Computed values

[rVV10] ScHfTe4 (P2/m): calculated band gap = 0.0 eV
[r2SCAN meta-GGA] O1 Si1 Y1(11-20) slab (#166), 3.8 Å slab: calculated band gap = 0.4 eV
[DFT (PBEsol)] Sc5Ru4Ga (P4/mmm): calculated band gap = 0.0 eV
[DFT (PBEsol)] P1 V3 (#82): calculated band gap = 0.0 eV
[DD-r²SCANH] C1 Li1 Na1 O3 (#194): calculated band gap = 7.6 eV
[optB88-vdW] In2 Te1(100) slab (#12), 12.9 Å slab: calculated band gap = 0.0 eV
[r2SCAN meta-GGA] Ca2 La1 O6 Ta1(010) slab (#12), 5.9 Å slab: calculated band gap = 3.1 eV
[HSE06 hybrid DFT] Pb4S3Se (P21/m), (010) surface, 10.5 Å film: calculated band gap = 1.3 eV
[HISS] In2 Zn1 Zr3(110) slab (#123), 8.7 Å slab: calculated band gap = 0.0 eV
[MS0] Ni3In (P63/mmc): calculated band gap = 0.0 eV; vs experimental value: band gap 0 eV (a metal, no gap)
[r²SCAN+rVV10] Mn1 S2 Se4 Ti2 (#12): calculated band gap = 0.0 eV
[HSE06 hybrid DFT] Fe2 Ni5 Pt2(100) slab (#12), 12.0 Å slab: calculated band gap = 0.0 eV
[HSE06+D3(BJ)] S1 Se2 Te1 Zr2 (#8), 2D sheet, layer count 2: calculated band gap = 0.4 eV
[DFT (PBEsol)] Ag1 F1 O1, thin (010)-oriented layer, ~10 Å thick, indexed on the ordered crystal's axes, outermost Ag replaced by Au: calculated band gap = 0.2 eV
[DFT-LDA] Ga4 Ir2 Sc1(0001) slab (#166), 13.8 Å slab: calculated band gap = 0.0 eV
[HSE06 hybrid DFT] Al1 As3 Ga1 In2 P1 (#8): calculated band gap = 1.2 eV
[PBEsol+DMFT] Ir1 Ni1 O4(110) slab (#109), 8.8 Å slab: calculated band gap = 0.0 eV
[r²SCAN+rVV10] V2Mo3Cr4 (P-3m1), (10-10) surface, 3.6 Å film: calculated band gap = 0.0 eV
[r2SCAN meta-GGA] Ge4 Hf3 Pd4 Zr1 (#8): calculated band gap = 0.0 eV
[DFT-LDA] Ge1 Pt2 Se2 Sn1 (#4) (remark: doubtful: the gap is so narrow that the bands may be crossed or inverted): calculated band gap = 0.1 eV
[HSE06 hybrid DFT] Hf3 In4(100) slab (#127), 15.2 Å slab: calculated band gap = 0.0 eV
[HISS] Ge2 Sn1(001) slab (#141), H-terminated 4.5 Å slab: calculated band gap = 3.3 eV
[HISS] Nb2 Ru5 Ti3(110) slab (#10), 8.4 Å slab: calculated band gap = 0.0 eV
[HISS] C1 Ge2 Si9 Sn2 (#8): calculated band gap = 0.0 eV
[DFT (PBEsol)] Hf1 Sb1 Ti2(001) slab (#63), 5.9 Å slab: calculated band gap = 0.0 eV
[HSE06 hybrid DFT] Bi2 Ni1 Ti4(100) slab (#140), 10.5 Å slab: calculated band gap = 0.0 eV
[DFT-LDA] InGa7Al2As2Sb8 (Pm): calculated band gap = 0.0 eV
[r²SCAN+D3(BJ)] Br2 Ca1 Cl1 Na1(100) slab (#63), 4.1 Å slab: calculated band gap = 4.7 eV
[HSE06 hybrid DFT] As1 Ba1 Pt2 (#70): calculated band gap = 0.0 eV
[r²SCAN+D3(BJ)] InBiO2 (P63/mmc), (10-10) surface, 8.7 Å film: calculated band gap = 0.0 eV
[HSE06 hybrid DFT] In3 Ti1(100) slab (#139), 6.2 Å slab: calculated band gap = 0.0 eV
[HSE03] Rh8Ni (I4/mmm): calculated band gap = 0.0 eV